Simulation summary

Compound  Space group  System  experimental value  Method  Remark  Result
strontium lanthanum ruthenium oxide (Sr2LaRuO6)  P4/mmm  -  -  SevenNet-0 (machine-learned potential)  -  volume 16.1 Å³/atom
CoAg3Ti3Al intermetallic  C222  -  -  DFT-PBEsol  doubtful: the average over energy may be far from the value at the Fermi level itself, and can even change the other way  density of states within about 0.2 eV of the Fermi level 0.916 states/eV per atom
hexagonal TaSi2  -  -  -  WC  -  density of states within about 0.2 eV of the Fermi level 0.353 states/eV per atom
platinum cadmium silicide (Pt5CdSi)  P4/mmm  -  -  DFT-PBEsol  -  density of states within about 0.2 eV of the Fermi level 0.624 states/eV per atom; shear modulus (Hill average) 68.58 GPa; Young's modulus (Hill average) 186.6 GPa; elastic constant C11 293.8 GPa; elastic constant C12 213.7 GPa; elastic constant C13 175.1 GPa
Pb3GeSe4  I4/mmm  -  -  MACE-MPA-0 (machine-learned potential)  -  bulk modulus 47 GPa
Al5BNP3As2  Pm  -  -  DFT-r2SCAN  -  transverse speed of sound in a polycrystal 4.287 km/s; elastic Debye temperature 543.9 K
TaZnIn2 intermetallic  P4/mmm  -  -  BEEF-vdW  without LO-TO splitting  highest zone-center phonon 176 cm-1
Mn2FeAs  F-43m  +3% biaxial strain in the (110) plane, other dimensions held  -  PBEsol+DMFT  -  largest lasting moment of a d shell in the paramagnet 2.920 μB; largest instantaneous moment of a d shell 3.196 μB
strontium calcium hafnium oxide (Sr3Ca3HfO8)  C2/m  uniaxially strained by -1% along [001]  -  DFT-HSE06  -  calculated band gap 5.51 eV
B2 GaCo  Pm-3m  uniaxially strained by +2.4% along [001]  unstrained GaCo (Pm-3m): volume = 11.98 Å³/atom (diffraction)  DFT-PBEsol  -  volume 11.5 Å³/atom
NbW5Mo  Fmm2  +0.75% biaxial strain in the (001) plane  -  PET-MAD-S 1.6 (machine-learned potential)  -  energy relative to the unstrained cell 2.118 meV/atom; mean in-plane stress, positive in tension 2.785 GPa
Li2Ni3As  R-3m  -  -  DFT-HSE06  -  density of states within about 0.2 eV of the Fermi level 0.272 states/eV per atom
post-perovskite Fe2O3  Cmcm  +2.4% biaxial strain parallel to (010)  unstrained Fe2O3 (α, R-3c): band gap = 2.2 eV (pure)  DFT-PBEsol  -  calculated band gap 0.00 eV
PuZn2 intermetallic  Fd-3m  -  -  DFT (LDA)  -  magnetic moment 1.75 μB/atom
Al2SSe2  Immm  -  -  PET-OMat-S (machine-learned potential)  without LO-TO splitting  highest zone-center phonon 355 cm-1
MoIr3Pt4 intermetallic  I4/mmm  -  -  vdW-DF  doubtful: it includes the strain energy of another functional's geometry  formation energy -0.01 eV/atom